(C8H14N2)Cl2 (P-1): theory against experiment

Volume
- calculated, r2SCAN+rVV10: 9.11 Å³/atom
- experiment: 9.51 Å³/atom (100 K, diffraction)